Simulation summary

formula & space group & system & measured & method & mean atomic volume [Å³ per atom] \\
\hline
PbGe$_{2}$C & R3m & - & - & PBEsol & 21 \\
rock-salt AgCl & - & -3% (110) biaxial strain & unstrained AgCl (Fm-3m): volume = 21.33 Å³/atom (diffraction) & GFN1-xTB (tight binding) & 21 \\
Co3NiSi8 & Pmmm & - & - & PBE & 13 \\
PbTiO$_{3}$ & I4/mcm & P = 12 GPa & PbTiO3 (P4mm) at ambient pressure: volume = 12.62 Å³/atom (298 K, diffraction) & PET-OMAD-S (machine-learned potential) & 11 \\
Cd$_{2}$Zn$_{3}$Se$_{4}$Te & Imm2 & -3% (001) biaxial strain & - & Stillinger-Weber (force field) & 25 \\
monoclinic NiP2 & C2/c & -0.8% biaxial strain in the (100) plane & unstrained NiP2 (C2/c): volume = 14.50 Å³/atom (diffraction) & LDA & 14 \\
Ga3P2As & P3m1 & - & - & PBE & 22 \\
Cr$_{2}$Te$_{3}$ & R$\bar{3}$ & +3.6% axial strain in the [0001] direction & unstrained Cr2Te3 (P-31c): volume = 24.27 Å³/atom (diffraction) & LDA & 22 \\
thenardite (Na$_{2}$SO$_{4}$) & Fddd & +1.5% (001) biaxial strain & unstrained Na2SO4 (Fddd): volume = 12.67 Å³/atom (diffraction) & WC & 13 \\
Sn2ZrSe3Te3 & P3m1 & - & - & optB88-vdW & 30 \\
CdZn3O4 & Amm2 & - & - & PBEsol & 13 \\
rock-salt SnTe & Fm$\bar{3}$m & P = 3 GPa & SnTe (Fm-3m) at ambient pressure: volume = 31.55 Å³/atom (diffraction) & PBE & 31 \\